We ran PBE on ordered SrTe$_{0.5}$S$_{0.5}$ (space group P4/mmm) and found that its calculated E$_{g}$ is 1.82 eV.

When the (010) surface of monoclinic KO3Cl (space group P21/m) (8.4 Å film) is calculated with HSE06@PBE, the calculated E$_{g}$ is 6.73 eV. In experiments on bulk KO3Cl (P21/m), the band gap is 8.0 eV (reflection and photoemission yield spectra).

We ran PBEsol on Ge$_{4}$InBiSb$_{2}$Te$_{10}$ (space group Pm) (remark: doubtful: the gap is so narrow that the bands may be crossed or inverted) and found that its calculated E$_{g}$ is 0.08 eV.

When a (100)-oriented surface of HgTe (mercuric telluride) (space group I-4m2) (film thickness 11.8 Å) is calculated with r²SCAN+rVV10, the calculated E$_{g}$ is 0.00 eV. In experiments on bulk HgTe (F-43m), the band gap is 0 eV (a semimetal, at an unstated temperature).